Cl<sub>7</sub>KOsPd (space group No. 131) by r²SCAN => max. atomic moment 1.11 μB, magnetic polarization J 0.00 T, energy gain of the FM state over the most stable alternative spin configuration -54.4 meV per magnetic atom
GdO<sub>6</sub>Sr<sub>2</sub>Ta (space group No. 87) by r²SCAN (remark: the magnetic order is undecided) => max. atomic moment 6.83 μB, magnetic polarization J 0.57 T, energy gain of the FM state over the most stable alternative spin configuration 0.0 meV per magnetic atom
BCo<sub>2</sub>Mn<sub>2</sub> (space group No. 72) by r²SCAN => max. atomic moment 2.94 μB, magnetic polarization J 0.00 T, Fermi-level spin polarization magnitude 0.0 %, energy gain of the FM state over the most stable alternative spin configuration -30.1 meV per magnetic atom
Sc7Cu2Te2 (space group Imm2) by r²SCAN => max. atomic moment 0.17 μB, magnetic polarization J 0.09 T, Fermi-level spin polarization magnitude 18 %
CuNaO<sub>2</sub> (space group No. 123) by GGA-PBE => max. atomic moment 0.26 μB, magnetic polarization J 0.18 T, Fermi-level spin polarization magnitude 71 %, energy gain of the FM state over the most stable alternative spin configuration 7.7 meV per magnetic atom
BaLa<sub>4</sub>PtSi<sub>4</sub> (space group No. 63) by r²SCAN => max. atomic moment 0.15 μB, magnetic polarization J 0.04 T, Fermi-level spin polarization magnitude 6 %, energy gain of the FM state over the most stable alternative spin configuration 0.0 meV per magnetic atom
Gd2CdSe4 (space group I-42d) by r²SCAN => max. atomic moment 6.98 μB, magnetic polarization J 0.00 T, energy gain of the FM state over the most stable alternative spin configuration -1 meV per magnetic atom
AgF<sub>6</sub>Pt (space group No. 15) by r²SCAN => max. atomic moment 0.46 μB, magnetic polarization J 0.00 T, energy gain of the FM state over the most stable alternative spin configuration -3.7 meV per magnetic atom
Br<sub>6</sub>Cs<sub>2</sub>V (space group No. 139) by r²SCAN+U (remark: the magnetic order is undecided) => max. atomic moment 1.09 μB, magnetic polarization J 0.04 T, energy gain of the FM state over the most stable alternative spin configuration 0.0 meV per magnetic atom
CoFeF6 (space group P2/c) by r²SCAN+U => max. atomic moment 4.07 μB, magnetic polarization J 0.00 T, energy gain of the FM state over the most stable alternative spin configuration -155 meV per magnetic atom
F<sub>6</sub>LiMn<sub>2</sub> (space group No. 102) by r²SCAN => max. atomic moment 3.97 μB, magnetic polarization J 0.00 T, energy gain of the FM state over the most stable alternative spin configuration -12.6 meV per magnetic atom
Mn<sub>2</sub>O<sub>6</sub>V (space group No. 113) by r²SCAN+U => max. atomic moment 2.67 μB, magnetic polarization J 0.00 T, energy gain of the FM state over the most stable alternative spin configuration -6 meV per magnetic atom
F<sub>6</sub>FeKPd (space group No. 216) by r²SCAN+U => max. atomic moment 4.01 μB, magnetic polarization J 0.26 T, energy gain of the FM state over the most stable alternative spin configuration 71 meV per magnetic atom
Br<sub>6</sub>K<sub>2</sub>Os (space group No. 12) by r²SCAN => max. atomic moment 1.28 μB, magnetic polarization J 0.00 T, energy gain of the FM state over the most stable alternative spin configuration -61 meV per magnetic atom
CaS<sub>4</sub>Th<sub>2</sub> (space group No. 122) by r²SCAN (remark: the magnetic order is undecided) => max. atomic moment 0.04 μB, magnetic polarization J 0.02 T, Fermi-level spin polarization magnitude 7 %, energy gain of the FM state over the most stable alternative spin configuration 0.2 meV per magnetic atom
Cr<sub>2</sub>CsF<sub>6</sub> (space group No. 19) by r²SCAN+rVV10 (remark: the magnetic order is undecided) => max. atomic moment 3.03 μB, magnetic polarization J 0.00 T, energy gain of the FM state over the most stable alternative spin configuration -1 meV per magnetic atom
SrCaMnAlO5 (space group Cm) by r²SCAN+U+rVV10 => max. atomic moment 3.24 μB
Ir<sub>2</sub>NiTa (space group No. 51) by r²SCAN => max. atomic moment 0.28 μB, magnetic polarization J 0.00 T, Fermi-level spin polarization magnitude 0.0 %, energy gain of the FM state over the most stable alternative spin configuration 0.0 meV per magnetic atom
CrSbSr (space group No. 129) by HSE => max. atomic moment 4.10 μB, magnetic polarization J 0.00 T
PbMnO3 (space group Fd-3m) by r²SCAN+rVV10 => max. atomic moment 2.40 μB, magnetic polarization J 0.51 T, Fermi-level spin polarization magnitude 89 %, energy gain of the FM state over the most stable alternative spin configuration 12 meV per magnetic atom
FeSe<sub>2</sub>Sn (space group No. 164) by GGA-PBE => max. atomic moment 2.71 μB, magnetic polarization J 0.00 T, energy gain of the FM state over the most stable alternative spin configuration -192 meV per magnetic atom
CoICl (space group Cc) by r²SCAN+U+rVV10 => max. atomic moment 2.54 μB, magnetic polarization J 0.00 T, energy gain of the FM state over the most stable alternative spin configuration -27.1 meV per magnetic atom
NiRhSe<sub>2</sub> (space group No. 164) by r²SCAN => max. atomic moment 0.96 μB, magnetic polarization J 0.18 T, Fermi-level spin polarization magnitude 96 %, energy gain of the FM state over the most stable alternative spin configuration 53 meV per magnetic atom
Sr<sub>2</sub>Mn<sub>2</sub>CmO<sub>7</sub> (space group No. 139) by r²SCAN => max. atomic moment 6.64 μB, magnetic polarization J 0.00 T, Fermi-level spin polarization magnitude 100 %, energy gain of the FM state over the most stable alternative spin configuration -7 meV per magnetic atom
VF3 (space group Fd-3m) by r²SCAN+U+rVV10 => max. atomic moment 1.54 μB, magnetic polarization J 0.34 T, energy gain of the FM state over the most stable alternative spin configuration 8 meV per magnetic atom
BaMn<sub>3</sub>O<sub>4</sub> (space group No. 225) by r²SCAN => max. atomic moment 2.64 μB, magnetic polarization J 0.98 T, Fermi-level spin polarization magnitude 16 %, energy gain of the FM state over the most stable alternative spin configuration 32 meV per magnetic atom
Ga<sub>3</sub>GdNiZn (space group No. 63) by r²SCAN+rVV10 => max. atomic moment 7.10 μB, energy gain of the FM state over the most stable alternative spin configuration -17 meV per magnetic atom
Fe<sub>6</sub>Ge<sub>6</sub>Nb (space group No. 191) by r²SCAN => max. atomic moment 2.51 μB, magnetic polarization J 0.00 T, Fermi-level spin polarization magnitude 0.0 %, energy gain of the FM state over the most stable alternative spin configuration -30 meV per magnetic atom [experimental value: ordered moment 2.05 μB (for Fe, 2 K, powder neutron diffraction)]
Cl<sub>3</sub>Ti (space group No. 190) by r²SCAN+rVV10 => max. atomic moment 0.56 μB, magnetic polarization J 0.00 T, energy gain of the FM state over the most stable alternative spin configuration -22 meV per magnetic atom
F<sub>13</sub>Rb<sub>4</sub>Ti<sub>3</sub> (space group No. 119) by r²SCAN+U (remark: the magnetic order is undecided) => max. atomic moment 0.72 μB, magnetic polarization J 0.10 T, energy gain of the FM state over the most stable alternative spin configuration 0.0 meV per magnetic atom
CoGa<sub>3</sub>Zn (space group No. 166) by r²SCAN => max. atomic moment 0.77 μB, magnetic polarization J 0.13 T, Fermi-level spin polarization magnitude 12 %, energy gain of the FM state over the most stable alternative spin configuration 31 meV per magnetic atom
AlN<sub>2</sub>V (space group No. 166) by r²SCAN => max. atomic moment 1.30 μB, magnetic polarization J 0.00 T, Fermi-level spin polarization magnitude 0.0 %, energy gain of the FM state over the most stable alternative spin configuration -188 meV per magnetic atom